TiZrS2Se2 in P3m1, No. 156; PBE+D3(BJ) (remark: without LO-TO splitting); highest-frequency Γ mode without LO–TO splitting 343 cm⁻¹
MgGeN2 in P3m1; PET-OMAD-S (machine-learned potential) (remark: without LO-TO splitting); highest-frequency Γ mode without LO–TO splitting 816 cm⁻¹
2H-zinc monoselenide; Stillinger-Weber (force field) (remark: without LO-TO splitting); highest-frequency Γ mode without LO–TO splitting 338 cm⁻¹; vs observed: ZnSe (zinc blende, F-43m): highest zone-centre phonon 205 cm⁻¹ (powder, 300 K, Raman scattering)
hcp Pd in P63/mmc; MEAM (force field) (remark: without LO-TO splitting); highest-frequency Γ mode without LO–TO splitting 191 cm⁻¹
Ta2S5 in I4/mmm, No. 139; WC (remark: without LO-TO splitting); highest-frequency Γ mode without LO–TO splitting 541 cm⁻¹
Hg2CdS3 in P3m1, No. 156; Stillinger-Weber (force field) (remark: without LO-TO splitting); highest-frequency Γ mode without LO–TO splitting 368 cm⁻¹
CuLiO in Cmme, No. 67; SevenNet-l3i5 (machine-learned potential) (remark: without LO-TO splitting); highest-frequency Γ mode without LO–TO splitting 705 cm⁻¹
L10 AuAg in P4/mmm, +0.5% biaxial strain in the (100) plane; GGA-PBE (remark: without LO-TO splitting); highest-frequency Γ mode without LO–TO splitting 143 cm⁻¹